Simulation summary

| Formula | Space group | System | Theory | Remark | Cell volume per atom [A^3/atom] | experiment |
|---|---|---|---|---|---|---|
| In3AlGa2P3As3 | P31m | (0001)-plane biaxial strain: -0.5% | PET-OMAD-S (machine-learned potential) | - | 23.9 | - |
| FeCo3O8 | R-3 | - | GGA-PBE | - | 8.2 | - |
| Al3As2Sb | I-4m2 | +0.75% uniaxial strain along [001] | AM05 | - | 25.1 | - |
| PdAu6CuIn2 | P3m1 | - | GGA-PBE | - | 20.1 | - |
| half-Heusler YPdBi | F-43m | - | BLYP | - | 26.8 | - |
| SiS2 | P3121 | - | DFT-LDA | - | 20.2 | SiS2 (I-42d): volume = 21.34 Å³/atom (diffraction) |
| Sr4RhSbO8 | C2/m | - | PET-MAD-S 1.6 (machine-learned potential) | - | 14.3 | - |
| Mg4CI4 | I4/mmm | - | SevenNet-l3i5 (machine-learned potential) | doubtful: it relaxed to a cell whose proportions differ from the given one's by over 8% | 24.3 | - |
| PdNi3Ge4 | Pm | -2% [100] uniaxial strain | GGA-PBEsol | - | 13.8 | - |
| ordered Sn0.5Si0.5O2 | Cmmm | - | GGA-PBEsol | - | 9.9 | - |
| Cu4SnN4 | P-43m | - | PET-OMat-S (machine-learned potential) | - | 12.1 | - |
| ordered Mg2Sn0.5Si0.5O4 | F-43m | (001)-plane biaxial strain: +3% | GGA-PBE | - | 11.1 | - |